Calculated properties

[DD-RSH-CAM] S (space group C2/c), +3% shear strain between [010] and [001]: computed smallest direct gap = 3.530 eV
[HSE06] Ti2NbVO8F2 (space group Cm): computed smallest direct gap = 3.857 eV
[r²SCANh] GaAl3BAs5 (space group R3m): computed smallest direct gap = 1.031 eV
[HSEsol] ZrMo2Se8 (space group P-3m1): computed smallest direct gap = 0.678 eV
[B1WC] Na4MgSi2Se6 (space group C2), -2% uniaxial strain along [100]: computed smallest direct gap = 3.790 eV [experimental value: unstrained Na4MgSi2Se6 (monoclinic, C2): band gap = 2.85 eV]
[HSE06@PBE] MgCdZn2O4 (space group P3m1): computed smallest direct gap = 1.975 eV
[LDA] B2NP (space group Pmn2_1): computed smallest direct gap = 0.796 eV
[sX-LDA] RbKInP (space group P6_3mc), on the lattice of RbKNaP: computed smallest direct gap = 0.604 eV
[GW (G0W0 from r²SCAN)] Ag2TiCl6 (space group R-3), on the lattice of Ag2ZrCl6: computed smallest direct gap = 3.223 eV
[HSE06] CaMoO4 (space group I4_1/a), at 16 GPa: computed smallest direct gap = 4.977 eV [experimental value: CaMoO4 (tetragonal scheelite, I41/a) at ambient pressure: band gap = 3.79 eV (powder, UV-vis diffuse reflectance)]
[HSE06] SnGe5Se12 (space group C2), +1% uniaxial strain along [100]: computed smallest direct gap = 2.600 eV
[evGW0@r²SCAN] Hf2ZrTiO8 (space group C2/m): computed smallest direct gap = 4.809 eV
[HSE06] RbRhS2 (space group R3m): computed smallest direct gap = 2.425 eV, hole conductivity effective mass (directional harmonic mean) = 1.253 m₀
[PBEsol+D3(BJ)] C6H4S4 (space group P2_1/c), at 1.5 GPa: computed smallest direct gap = 1.007 eV
[GW (G0W0 from PBE)] M-carbon (C): computed smallest direct gap = 5.923 eV [experimental value: C (diamond, Fd-3m): smallest direct gap = 7.3 eV (Γ25'v to Γ15c)]
[r²SCAN+D3(BJ)] C4H6N2S2Sn (space group Pmmn), at 3 GPa: computed smallest direct gap = 3.913 eV